Mn3GaN (space group Cmcm)
functional: r2SCAN meta-GGA
volume per atom: 12.3 Å3/atom
measured: Mn3GaN (Pm-3m): volume = 11.85 Å³/atom (diffraction)

(0001) Mo3W5Zr4 surface (space group R-3m)
functional: r2SCAN meta-GGA
E_surf: 2.95 J m⁻²

BiHf4Mg36N3 (space group P-3m1)
functional: r2SCAN meta-GGA
heat of formation: -0.25 eV atom⁻¹

YNiGe2 (space group Cmcm)
functional: r2SCAN meta-GGA
volume per atom: 17.6 Å3/atom

titanium dioxide (space group C2/m)
functional: r2SCAN meta-GGA
Wulff-shape surface energy Σγ_hkl A_hkl/ΣA_hkl: 0.43 J m⁻²
percentage area of the main crystallographic form in the equilibrium habit: 56 %
particle flatness (Wulff model): 2.34
equilibrium crystal shape (ECS) elongation: 1.07
sphericity (Wulff construction): 0.75
ΔEf (5 nm particle): -3.214 eV atom⁻¹
measured: TiO2 (rutile, P42/mnm): mean surface energy = 2.2 J/m² (surface enthalpy)

SnFe2 (space group R-3m)
functional: r2SCAN meta-GGA
heat of formation: 0.07 eV atom⁻¹

Sc3GeSi4 (space group P-6)
functional: DFT (PBEsol)
heat of formation: -0.69 eV atom⁻¹

Cr2(TeO3)3 (space group P-3c1), (0001) surface
functional: r2SCAN meta-GGA
E_surf: 0.03 J m⁻²

SnSi9 (space group P2/c)
functional: HSE06 hybrid DFT
calculated Eg: 0.94 eV

SnAgRh2 (space group Fm-3m)
functional: r2SCAN meta-GGA
volumetric mass density: 11.32 g/cm3
cohesive energy: 4.51 eV atom⁻¹
DOS at the Fermi level: 0.403 per eV per atom

(010) IrBa2O4 surface (space group C2/c)
functional: r2SCAN meta-GGA
H2 adsorption energy ΔE_ads in the molecular state from r2SCAN: -0.11 eV

AlSi2C2N (space group Cmc21), interstitial H atom
functional: r2SCAN+rVV10, against HSE06's band edges
donor energy level below the bottom of the conduction band: 1.61 eV
acceptor CTL w.r.t. VBM: 2.44 eV
deepest defect transition level, from the nearer of the VBM and CBM: 1.61 eV
formation energy of H_i⁺ at the VBM: 0.39 eV

(010) ZnLaCsTe3 surface (space group Cmcm)
functional: r2SCAN+rVV10
E_surf: 0.28 J m⁻²

(201) PtNiMo2 surface (space group Pmma), spin-unpolarized
functional: r2SCAN meta-GGA
work function Φ: 4.68 eV

RbAl2SbTe2 (space group P-4m2), (001) surface
functional: HSE06, as a correction to r2SCAN+rVV10
HSE06-calculated ionization energy (IE): 2.04 eV
hybrid-functional (HSE06) electron affinity at the most stable facet: 0.25 eV

(001) CuBiS surface (space group P1)
functional: the study of adsorption in HSE06+D4 (starting from r2SCAN's structures)
remark: on one of two sides that nearly tie
HSE06-D4 adsorption energy of COOH: 0.21 eV
adsorption energy of COOH relative to that of HCOO at the HSE06-D4 level: 1.08 eV